r²SCAN predicts that Sn3PbGe4Si4 [No. 8] (under uniaxial strain of +0.5% in the [010] direction) has a volume of 26.0 Å^3/atom. SCAN gives HfTiIr2Si4 [No. 6] (under uniaxial strain of -3% in the [010] direction) a DOS near E_F (about ±0.2 eV) of 0.506 states/eV per atom. DFT-LDA gives WCoCu [No. 151] a ρ_calc of 14.15 g cm⁻³, an avg. NN distance r_NN of 2.486 Å, an a-axis lattice constant of 4.418 Å, a c-axis lattice parameter of 6.381 Å and a ⟨d⟩ from the Cu site to its 12 NNs of 2.572 Å. LAK predicts that MgCoO2 [No. 31] (ε_biax = +2% in the (010) plane) has a largest atomic spin magnetic moment of 2.640 μ_B. HSE06@PBE predicts that Y2In3BN6 [No. 8] has a theoretical minimum direct band gap of 1.285 eV. GGA-PBEsol gives CeLaFe2Ge2 [P4mm] (remark: doubtful) a DOS near E_F (about ±0.2 eV) of 0.862 states/eV per atom. GGA-PBE predicts that ErFe2Co6As5 [No. 59] has an a-axis lattice constant of 3.677 Å, a lattice parameter b of 10.99 Å and a c-axis lattice parameter of 9.558 Å. r²SCAN gives PbCdS2 [No. 156] (at 2 GPa) a volume of 28.7 Å^3/atom. LAK gives BaCo2As2 [No. 139] a net spin moment of 0.23 μ_B/atom. GGA-PBE predicts that LuSiGeNbO8 [No. 119] (at 4 GPa) has a lowest zone-center optical phonon frequency (negative if imaginary) of 92.31 1/cm, a mean clamped-ion dielectric constant of 4.659, a static refractive index n(0) averaged over directions of 2.158 and a refractive index difference n_e − n_o of 0.088. GGA-PBE gives α-CsSnI3 [Pm-3m] (+0.8% uniaxial strain along [001]) a volume of 51.0 Å^3/atom. Experiment gives unstrained CsSnI3 (Pnma) a volume of 43.59 Å³/atom (300 K, diffraction). GGA-PBEsol gives hcp hafnium [No. 194] a DOS near E_F (about ±0.2 eV) of 0.819 states/eV per atom. PBE+U predicts that CoInMnO4 [No. 15] has a volume of 12.1 Å^3/atom. GGA-PBE gives Lu3GaN4 [No. 221] (remark: doubtful: it includes the strain energy of another functional's geometry) an E_f of -1.35 eV per atom. DFT-LDA predicts that PbSiBi2 [No. 160] (at 2 GPa) (remark: doubtful) has a DOS near E_F (about ±0.2 eV) of 0.551 states/eV per atom and an average v_F of 10.54 10⁵ m/s. GGA-PBEsol predicts that C3Si3N8 [Pm] has a ρ_calc of 3.368 g cm⁻³, an avg. NN distance r_NN of 1.529 Å, an a-axis lattice constant of 6.924 Å, a lattice parameter b of 2.669 Å, a c-axis lattice parameter of 7.065 Å and a ∠(a, c) of the conventional cell of 118.7 °.